tetragonal ZnAgAu2 (P4/mmm), at 6 GPa
functional: DFT-HSE06
theoretical band gap Eg: 0.00 eV

rhombohedral WS2
functional: GFN1-xTB (tight binding)
remark: doubtful: it relaxed to a cell whose proportions differ from the given one's by over 8%
theoretical band gap Eg: 1.83 eV
measured: optical gap 2.07 eV (3R)

rhombohedral GaCdAsS (R3m)
functional: WC
theoretical band gap Eg: 0.54 eV

tetragonal InAuSc2 (P4/mmm)
functional: SCAN
theoretical band gap Eg: 0.00 eV

LuNaSSe (R-3m)
functional: r2SCANh
theoretical band gap Eg: 3.41 eV

BeGeN2 (I-42d), +1.6% biaxial strain in the (001) plane
functional: DFT-HSE06
theoretical band gap Eg: 4.34 eV
measured: unstrained BeGeN2 (Pmc21): band gap 4.9 eV (powder, diffuse reflectance)

monoclinic CuAu2FrTe2 (C2/m)
functional: HISS
theoretical band gap Eg: 1.79 eV

orthorhombic W7Cr2V3 (Immm)
functional: DFT-HSE06
theoretical band gap Eg: 0.00 eV

gamma-GaSe (R3m)
functional: evGW@r2SCAN
theoretical band gap Eg: 2.43 eV
measured: band gap 2.1 eV (Photoluminescence)

WAlO4 (C2/m)
functional: MVS
theoretical band gap Eg: 1.74 eV

tetragonal CdMgTe2 (P-4m2), at 0.5 GPa
functional: DFT-HSE06
theoretical band gap Eg: 2.35 eV

monoclinic In4GaAs5 (Cm)
functional: TASK
theoretical band gap Eg: 0.70 eV
measured: In0.8Ga0.2As (alloy, zinc blende, F-43m): band gap 0.55 eV (film, 77 K, photoluminescence)

tetragonal Ga3PAs2 (I-4m2), biaxial ε∥ = +2.4%, (001) plane
functional: PBE0
theoretical band gap Eg: 1.90 eV

MgMo2Rh3 (P4/mmm)
functional: DFT-HSE06
theoretical band gap Eg: 0.00 eV

monoclinic TiCs2Cl4Br2 (C2/m), in the Cs2HfCl4Br2 lattice
functional: DD-RSH-CAM+SOC
theoretical band gap Eg: 4.93 eV

LiYSeTe (R3m)
functional: DFT-HSE06
theoretical band gap Eg: 1.81 eV

CuS (F-43m)
functional: SCAN+rVV10
theoretical band gap Eg: 0.00 eV

half-Heusler NiLuSb (F-43m)
functional: HISS
theoretical band gap Eg: 0.36 eV

Y2Rh3Cu (R-3m)
functional: DFT-r2SCAN
theoretical band gap Eg: 0.00 eV

half-Heusler ZnLiAs (F-43m), at 4.5 GPa
functional: DFT-HSE06
theoretical band gap Eg: 1.58 eV
measured: ZnLiAs (F-43m) at ambient pressure: band gap 1.51 eV

cubic V4NbHf (F-43m)
functional: DFT-HSE06
theoretical band gap Eg: 0.00 eV

rhombohedral Zn2PtBa (R-3m)
functional: DFT-HSE06
theoretical band gap Eg: 0.00 eV

hexagonal SrHOI (P6_3mc), biaxial ε∥ = -3%, (0001) plane
functional: DFT-HSE06
theoretical band gap Eg: 4.45 eV

rhombohedral Cd5SSe2Te2 (R3m)
functional: rVV10
theoretical band gap Eg: 0.00 eV